Simulation summary

r2SCAN meta-GGA gives fluorite-type In2Au (under biaxial strain of +3% in the (111) plane) a volume per atom of 24.6 A^3/atom. As measured, unstrained In2Au (Fm-3m) has a volume of 22.91 Å³/atom (diffraction).
GW (G₀W₀@PBE) gives yttrium platinum antimonide (YPtSb) [F-43m, no. 216] a calculated E_g of 0.69 eV. Experimentally, it has a band gap of 0.16 eV (high-temperature resistivity).